Calculated properties

Within MACE-MPA-0 (machine-learned potential), Ca5Ga2As6 in Pbam, #55 (at 0.5 GPa) is found to have an atomic volume of 24.2 Å3/atom. Measurements on Ca5Ga2As6 (Pbam) at ambient pressure find a volume of 23.90 Å³/atom (diffraction).